A Sb-on-Se substitution (site 2 of 4) in Cd3Hg3S2Se4 (P3m1) (dopant: Sb, 25%) was studied in r²SCAN, where its unit cell dimension a equals 4.281 Å, its length of lattice vector c equals 21.76 Å, its ⟨d⟩ from the doped site to its 4 NNs equals 2.821 Å and its change in cell volume per atom equals 2.293 %.

A Zn-on-Ga substitution in GaP (P3m1) (+0.75% biaxial strain in the (0001) plane, 1/18 doping) was studied in GGA-PBE, where its unit cell dimension a equals 3.909 Å, its length of lattice vector c equals 6.370 Å, its ⟨d⟩ from the doped site to its 4 NNs equals 2.382 Å and its change in cell volume per atom equals -0.063 %.

ordered Ge0.5Si0.5O2 (P21212) was studied in GGA-PBE, where its unit cell dimension a equals 4.236 Å, its b equals 4.682 Å, its length of lattice vector c equals 5.256 Å, its crystal density equals 5.247 g/cm^3, its mean nearest-neighbour (NN) spacing equals 1.822 Å and its shortest interatomic distance equals 1.794 Å.

Within r²SCAN, MgTiN2 (Pnma) is found to have a unit cell dimension a of 6.076 Å, a b of 4.256 Å and a length of lattice vector c of 7.079 Å.

Sb substituting for Sn in Cu2HgSnS4 (I-42m) (1 in 4) was studied in GGA-PBE, where its unit cell dimension a equals 5.648 Å, its length of lattice vector c equals 11.11 Å, its ⟨d⟩ from the doped site to its 4 NNs equals 2.572 Å and its change in cell volume per atom equals 0.698 %.

LaLuO3 (Pnma) was studied in DFT-LDA, where its unit cell dimension a equals 5.897 Å, its b equals 8.202 Å, its length of lattice vector c equals 5.721 Å, its crystal density equals 8.686 g/cm^3, its mean nearest-neighbour (NN) spacing equals 2.197 Å and its shortest interatomic distance equals 2.155 Å.

Within GGA-PBE, Mo3Ru5 (Pmm2) (+3% biaxial strain in the (001) plane ({10-10} of the parent hexagonal lattice)) is found to have a unit cell dimension a of 2.857 Å, a b of 9.055 Å and a length of lattice vector c of 4.644 Å.

ordered Sc0.5Al0.5N (R-3m) was studied in GGA-PBEsol, where its unit cell dimension a equals 3.033 Å, its length of lattice vector c equals 14.70 Å, its crystal density equals 4.253 g/cm^3, its mean nearest-neighbour (NN) spacing equals 2.111 Å and its shortest interatomic distance equals 2.084 Å.

ordered NiP0.5As0.5 (C2/m) was studied in GGA-PBEsol, where its unit cell dimension a equals 11.48 Å, its b equals 3.490 Å and its length of lattice vector c equals 6.054 Å.

Within r²SCAN, W3GeSi5 (Fmm2) is found to have a unit cell dimension a of 4.574 Å, a b of 13.72 Å and a length of lattice vector c of 7.862 Å.

A Cl-on-O substitution (site 4 of 4) in CdInAlO4 (R3m) (1 in every 16 substituted) was studied in GGA-PBEsol, where its unit cell dimension a equals 3.326 Å, its length of lattice vector c equals 27.97 Å, its average distance from the dopant atom to the nearest neighboring atom equals 2.415 Å and its change in cell volume per atom equals 3.950 %.

A Ge-on-Sn substitution in cubic K2Sn2O3 (1 in every 8 substituted) was studied in GGA-PBEsol, where its unit cell dimension a equals 8.282 Å, its ⟨d⟩ from the doped site to its 3 NNs equals 1.884 Å and its change in cell volume per atom equals -1.240 %.

Within GGA-PBEsol, TiNbSi4 (Amm2) is found to have a unit cell dimension a of 3.578 Å, a b of 3.528 Å, a length of lattice vector c of 13.61 Å, a crystal density of 4.893 g/cm^3, a mean nearest-neighbour (NN) spacing of 2.505 Å and a shortest interatomic distance of 2.413 Å.

Within GGA-PBEsol, Ta4Co6RhCu (Cm) is found to have a unit cell dimension a of 8.369 Å, a b of 4.761 Å, a length of lattice vector c of 7.665 Å and a cell angle beta (conventional cell) of 90.48 deg.

Zn substituting for In in Nb4InC3 (P63/mmc) (25% Zn) was studied in GGA-PBEsol, where its unit cell dimension a equals 3.136 Å, its length of lattice vector c equals 24.51 Å, its ⟨d⟩ from the doped site to its 12 NNs equals 2.983 Å and its change in cell volume per atom equals -1.170 %.

Within GGA-PBEsol, Cu2ZnSnS4 (I-42m) is found to have a unit cell dimension a of 5.379 Å and a length of lattice vector c of 10.78 Å. Experimentally, it has a = 5.434, c = 10.856 Å (single crystal, single-crystal diffraction).

Within PBE+D3(BJ), Hf2ZrTaSe8 (C2/m) is found to have a unit cell dimension a of 13.70 Å, a b of 3.638 Å, a length of lattice vector c of 12.63 Å, a crystal density of 7.501 g/cm^3, a mean nearest-neighbour (NN) spacing of 2.635 Å and a cell angle beta (conventional cell) of 117.5 deg.

marcasite-type RuSb2 was studied in r²SCAN, where its unit cell dimension a equals 5.976 Å, its b equals 6.715 Å, its length of lattice vector c equals 3.213 Å, its crystal density equals 8.875 g/cm^3, its mean nearest-neighbour (NN) spacing equals 2.643 Å and its shortest interatomic distance equals 2.643 Å. Experimentally, it has a = 5.951, b = 6.674, c = 3.179 Å (diffraction, on the paper's own axes) and a density of 9.063 g/cm³ (loellingite, 298 K).

Within GGA-PBEsol, an In-on-Cd substitution (site 1 of 2) in ordered Mg0.25Cd0.5Zn0.25O (P3m1) (1 in every 8 substituted) is found to have a unit cell dimension a of 3.396 Å, a length of lattice vector c of 11.23 Å, a ⟨d⟩ from the doped site to its 4 NNs of 2.081 Å and a change in cell volume per atom of 0.277 %.

Within GGA-PBEsol, a S-on-C substitution in HfC (I4/mmm) (+1% biaxial strain in the (001) plane, 1/16 doping) is found to have a unit cell dimension a of 3.289 Å, a length of lattice vector c of 4.637 Å, a ⟨d⟩ from the doped site to its 6 NNs of 2.448 Å and a change in cell volume per atom of 1.092 %.

Within r²SCAN, ordered Ge0.625Si0.375 (P3m1) is found to have a unit cell dimension a of 3.935 Å and a length of lattice vector c of 12.90 Å.

Within GGA-PBE, a Ge-on-Al substitution in ordered In0.5GaAl0.5O3 (R3) (1 in every 4 substituted) is found to have a unit cell dimension a of 5.167 Å, a length of lattice vector c of 13.91 Å, a ⟨d⟩ from the doped site to its 6 NNs of 1.963 Å and a change in cell volume per atom of 2.039 %.

A C-on-N substitution (next to 3 Si) in ordered Ge1.5Si1.5N4 (R3) (1 in every 16 substituted) was studied in r²SCAN, where its unit cell dimension a equals 9.450 Å, its length of lattice vector c equals 5.715 Å, its ⟨d⟩ from the doped site to its 3 NNs equals 1.869 Å and its change in cell volume per atom equals 1.255 %.

A P-on-Ge substitution (site 5 of 6) in Ge6SiC (P3m1) (1 in every 24 substituted) was studied in GGA-PBE, where its unit cell dimension a equals 3.855 Å, its length of lattice vector c equals 12.65 Å, its ⟨d⟩ from the doped site to its 4 NNs equals 2.397 Å and its change in cell volume per atom equals -0.545 %.

Within GGA-PBEsol, FePtNi4 (P3m1) is found to have a unit cell dimension a of 2.561 Å and a length of lattice vector c of 12.24 Å.

Within GGA-PBEsol, a Hf-on-Zr substitution in C15 ZrV2 (1 in every 8 substituted) is found to have a unit cell dimension a of 7.253 Å, a ⟨d⟩ from the doped site to its 16 NNs of 3.024 Å and a change in cell volume per atom of -0.209 %.

L10 PtPd (P4/mmm) (with -0.75% equibiaxial strain applied parallel to (001)) was studied in GGA-PBE, where its unit cell dimension a equals 2.772 Å and its length of lattice vector c equals 3.986 Å.

An As-on-Si substitution (6-fold site) in IrNi3Ge2Si2 (Pm) (dopant: As, 25%) was studied in GGA-PBEsol, where its unit cell dimension a equals 5.303 Å, its b equals 3.443 Å, its length of lattice vector c equals 5.829 Å, its ⟨d⟩ from the doped site to its 6 NNs equals 2.464 Å and its change in cell volume per atom equals 1.561 %.

A sheet of WNbS4 was studied in DFT-LDA, where its unit cell dimension a equals 3.208 Å, its b equals 5.566 Å, its mean nearest-neighbour (NN) spacing equals 2.395 Å, its vertical height h between the lowest and highest atoms equals 3.111 Å and its average nearest-neighbor distance around Nb (CN = 6) equals 2.428 Å.

Within rev-vdW-DF2, SnCuO2 (Cm) is found to have a unit cell dimension a of 5.873 Å, a b of 4.193 Å, a length of lattice vector c of 9.637 Å, a crystal density of 6.028 g/cm^3, a mean nearest-neighbour (NN) spacing of 1.966 Å and a cell angle beta (conventional cell) of 95.89 deg.

Within GGA-PBE, a C-on-N substitution in rock-salt HfN (1 in every 27 substituted) is found to have a unit cell dimension a of 4.539 Å, a ⟨d⟩ from the doped site to its 6 NNs of 2.250 Å and a change in cell volume per atom of 0.312 %.

HgAs2O6 (P-31m) was studied in GGA-PBE, where its unit cell dimension a equals 4.959 Å, its length of lattice vector c equals 5.115 Å, its crystal density equals 6.805 g/cm^3, its mean nearest-neighbour (NN) spacing equals 1.932 Å and its shortest interatomic distance equals 1.872 Å. As measured, it has a = 4.85, c = 4.985 Å (293 K, diffraction).